DFT results

When Cd<sub>Ti</sub> in A15 Ti<sub>3</sub>Pt (8.33% Cd) is calculated with HSE06 hybrid DFT, the density of states within about 0.4 eV of the Fermi energy is 0.726 states/eV per atom.
When triclinic Ru<sub>8</sub>PtRh<sub>3</sub> (P1, #1) (close pair) is calculated with DFT (PBEsol), the density of states within about 0.4 eV of the Fermi energy is 0.981 states/eV per atom and the pair binding energy (negative = bound) is -0.021 eV.
When orthorhombic Hf<sub>2</sub>Ag<sub>5</sub>Au<sub>3</sub> (Amm2, #38) is calculated with HSE06 hybrid DFT, the density of states within about 0.4 eV of the Fermi energy is 0.418 states/eV per atom and the energy of mixing ΔE<sub>mix</sub> (reference states: HfAu<sub>4</sub> and HfAg<sub>4</sub>, both in space group I4/mmm) is 0.932 meV per atom.
When Ga<sub>Si</sub> (5-fold site) in tetragonal Y<sub>2</sub>NbIr<sub>4</sub>Si<sub>3</sub> (P-4m2, #115) (1 in 12) is calculated with DFT (PBEsol), the density of states within about 0.4 eV of the Fermi energy is 0.561 states/eV per atom.
We ran DFT (PBEsol) on tetragonal TiIr<sub>8</sub> (I4/mmm, #139) and found that its V/N is 14.1 Å3/atom.
When trigonal LaScCuNi<sub>3</sub> (P3m1, #156) is calculated with BEEF-vdW, the formation energy is -0.33 eV atom⁻¹.
We ran HSE06 hybrid DFT on tetragonal Hf<sub>2</sub>Pt<sub>3</sub> (I4/mmm, #139) and found that its calculated E<sub>gap</sub> is 0.00 eV.
We ran OFR2 on Ta3Mo (Imma) and found that its density of states within about 0.2 eV of the Fermi energy is 1.033 states/eV per atom.
When InGa5Al2N2P6 (Cm) is calculated with DFT (PBEsol), the V/N is 18.6 Å3/atom.
When a two-dimensional (2D) nanosheet of monoclinic Mg<sub>2</sub>NiBr<sub>6</sub> (C2/m, #12) (2 layers) is calculated with LDA (VWN), the magnetic moment is 0.22 Bohr magnetons per atom.
We ran DFT (PBEsol) on rhombohedral MgYCo<sub>3</sub>Cu (R3m, #160) and found that its formation energy is -0.15 eV atom⁻¹.
When monoclinic Ta<sub>2</sub>Se<sub>3</sub>(010) surface (P2<sub>1</sub>/m, #11) (10.1 Å film) is calculated with r2SCAN meta-GGA, the average nearest-neighbor distance ⟨d<sub>NN</sub>⟩ is 2.546 Å, the geometric slab thickness excluding atomic radii is 9.793 Å and the shortest interatomic distance is 2.472 Å.
When a (11-20) surface slab of La<sub>2</sub>Zr<sub>3</sub>Zn<sub>2</sub> (about 8 Å thick (on the ordered crystal's own axes), with Lu for the outermost La) is calculated with DFT (PBEsol), the average nearest-neighbor distance ⟨d<sub>NN</sub>⟩ is 2.894 Å, the out-of-plane distance between the outermost atoms is 5.213 Å and the shortest interatomic distance between a substituted site and the remainder of the film is 3.074 Å.
We ran HSE06 hybrid DFT on trigonal Mg<sub>6</sub>PtIn<sub>2</sub> (P31m, #157) and found that its density of states within about 0.4 eV of the Fermi energy is 0.315 states/eV per atom.
We ran r2SCAN meta-GGA on neutral V<sub>N</sub> (site 3 of 6) in orthorhombic Sc<sub>4</sub>In<sub>3</sub>AlN<sub>8</sub> (Pmm2, #25) (32-atom cell) (remark: doubtful) and found that its total magnetic moment per cell is 0.375 μB and its maximum spin magnetic moment on a single atom is 0.052 μB.
When Nb substituting for W in WSnS4 (Cm) (1 in 6) is calculated with DFT-LDA, the density of states within about 0.4 eV of the Fermi energy is 0.428 states/eV per atom.
When a neutral N vacancy (site 3 of 4) in Sn3Ge2SiN8 (R3m) (56-atom cell) is calculated with GAM (remark: doubtful: the moment doesn't fit the electron count, so bands are partly filled on this k-mesh), the total magnetic moment per cell is 0.750 μB and the maximum spin magnetic moment on a single atom is 0.172 μB.
When Ga substituting for Al (site 1 of 2) in D022 VAl3 (I4/mmm) (1 in 27) is calculated with BEEF-vdW, the density of states within about 0.4 eV of the Fermi energy is 0.295 states/eV per atom.
Experimentally, bulk AsP (alloy, Cmce) has a band gap of 0.23 eV (FTIR absorption). We ran HSE06+D3(BJ) on a two-dimensional (2D) nanosheet of trigonal AsP (P3m1, #156) (2 layers) and found that its calculated E<sub>gap</sub> is 1.66 eV.
We ran r2SCAN meta-GGA on monoclinic Sc<sub>3</sub>SiSe<sub>2</sub>(010) surface (C2/c, #15) (5.7 Å film) and found that its WF is 3.86 eV.
When Bi substituting for Ca in orthorhombic CaTiO3 (Pnma) (12.5% Bi) is calculated with r2SCAN meta-GGA, the unit-cell parameter a is 5.472 Å, the cell length b is 7.660 Å, the lattice constant c is 5.376 Å, the average distance from the dopant site to its 8 nearest neighbors is 2.500 Å and the per-atom volume change ΔV/V<sub>0</sub> is 1.134 %.
When HfNbCS (P-6m2) is calculated with DFT (PBEsol), the formation energy is -1.20 eV atom⁻¹.
When Mg<sub>Al</sub> in tetragonal RuAl<sub>2</sub> (I4/mmm, #139) (1 in 18) is calculated with SCAN+rVV10, the calculated highest occupied to lowest unoccupied eigenvalue gap is 0.000 eV.
When the (001) surface of KGaH2 (Cmcm) (9.0 Å film) is calculated with r2SCAN meta-GGA, the geometric slab thickness excluding atomic radii is 7.058 Å and the shortest interatomic distance is 1.625 Å.